Calculated properties

When PtNiCo2 [C2/m] is calculated with PBEsol, the N(E) within ~0.2 eV of EF is 1.060 states/eV per atom, the average vF is 2.956 10⁵ m/s, the spin polarisation near the Fermi level is -67.43 %, the largest on-site spin moment is 1.748 μ_B, the directionally averaged bare plasma frequency is 5.842 eV and the orientation-averaged ρλ product is 7.050 10⁻¹⁶ Ω m².
We ran PET-OMat-S (machine-learned potential) on orthorhombic ordered Zr0.5Ti0.5Ge [Amm2] (+0.75% axial strain in the [100] direction) and found that its V/N is 17.8 A^3/atom.
We ran LDA on Na3Ag2 [P4/mmm] (at 1 GPa) and found that its V/N is 21.1 A^3/atom.
We ran PBE on rhombohedral NaLiNb2O6 [R3] (ε_biax = -0.5% in the (10-10) plane) and found that its calculated VBM–CBM gap is 3.20 eV.
We ran PBEsol on rhombohedral InAlO3 [R3c] and found that its V/N is 10.2 A^3/atom.
When β-FeB [Pnma] (ε_biax = +2.4% in the (100) plane) is calculated with PBE, the V/N is 8.1 A^3/atom. In experiments on unstrained FeB (Pnma), the volume is 8.23 Å³/atom (300 K, diffraction).
We ran GFN1-xTB (tight binding) on trigonal ZrSi7C8 [P3m1] and found that its C44 is -198.8 GPa.
When monoclinic NbWSi4 [C2/m] is calculated with PET-OMat-S (machine-learned potential), the K0 is 190 GPa.
We ran SCAN on hexagonal TaVN2 [P-6m2] (ε_biax = -2.4% in the (10-10) plane) and found that its N(E) within ~0.2 eV of EF is 0.074 states/eV per atom.
When Ru2CoPtSi8 [R-3m] is calculated with AM05 (remark: doubtful: it includes the strain energy of another functional's geometry), the E_form is -0.45 eV atom⁻¹.
When tetragonal ordered Sc0.75Al0.25N [P4/mmm] is calculated with PBE, the V/N is 10.9 A^3/atom.
When cubic Pb3WS6 [Fm-3m] is calculated with PET-MAD-S 1.6 (machine-learned potential) (remark: without LO-TO splitting), the ω_max(Γ) is 454 cm^-1.